First-principles data

formula, space group, system, functional, result, measured
Al3FeSc3Si2, "P-62m, hexagonal", without spin polarization, r²SCAN, mean atomic volume 16.5 Å3/atom, -
BeNaP, "Pnma, orthorhombic", -, LAK, mean atomic volume 14.6 Å3/atom, -
Fe4K13O17, "P-1, triclinic", -, r2SCAN+U, calculated Eg 0.71 eV, -
Li2NaNbO4, "Pnma, orthorhombic", -, HSE06, E_form -2.41 eV atom⁻¹, -
Ag7ZrF15, Cm, -, r²SCAN, density 5.75 g/cm³; energy above the convex hull of competing phases 18 meV/atom; E_coh 3.57 eV atom⁻¹, -
FeH3Y, "Pm-3m, cubic", -, GGA-PBE, E_form -0.41 eV atom⁻¹, -
NaSbTe4Tl2, "I-42m, tetragonal", -, r2SCAN+rVV10, mean atomic volume 33.5 Å3/atom, -
Cr3FeO6, "R3, rhombohedral", -, r²SCAN, E_form -2.23 eV atom⁻¹, -
AsBa4BiO, "I4mm, tetragonal", -, mBJ, calculated Eg^dir − Eg (mBJ) 0.00 eV, -
AlLaO6Te, "P312, trigonal", -, HSE06, calculated Eg 5.62 eV, -
CsF6GeNa, "F-43m, cubic", -, r²SCAN, net spin moment 0.00 μB/atom, -
LiMgO4V, "I-4, tetragonal", -, HSE06, calculated Eg 5.41 eV, "LiMgO4V (Cmcm): band gap = 3.43 eV (powder, UV-Vis diffuse reflectance)"
CrF5V, "C2/c, monoclinic", -, r2SCAN+rVV10, calculated lowest direct bandgap 0.75 eV, -
Sn3Y5, "P63/mcm, hexagonal", -, GGA-PBE, net spin moment 0.00 μB/atom, -
marcasite-type RuTe2, Pnnm, -, GGA-PBE, net spin moment 0.00 μB/atom, -
Ra3Dy4O9, R32, -, r²SCAN, mean atomic volume 17.5 Å3/atom, -
BiIrLaO6, "P3, trigonal", -, r²SCAN, calculated Eg 0.38 eV, -
CrO3, "Ama2, orthorhombic", -, r²SCAN, density 2.82 g/cm³; energy above the convex hull of competing phases 38 meV/atom; E_coh 4.64 eV atom⁻¹, "density = 2.8 g/cm³, cohesive energy = 4.4911 eV per atom (rhombic, 0 K)"
GaLiMn2O6, "P31c, trigonal", -, r2SCAN+U, E_form -2.00 eV atom⁻¹, -
Cs4Fe4O9, "P-3, trigonal", -, r2SCAN+rVV10, E_form -1.70 eV atom⁻¹, -
Ba2MoO6Y, "Immm, orthorhombic", -, r2SCAN+U, density 6.20 g/cm³; energy above the convex hull of competing phases -34 meV/atom, -
CsLiPbTe2, "I-4m2, tetragonal", -, r²SCAN, calculated lowest direct bandgap 1.29 eV, -
AsF6Na3, "C2/m, monoclinic", compare: mixture, GGA-PBE, PBE band gap 4.87 eV, -
HfO6SiZr, "C2, monoclinic", -, GGA-PBE, density 5.99 g/cm³; E_coh 7.18 eV atom⁻¹, -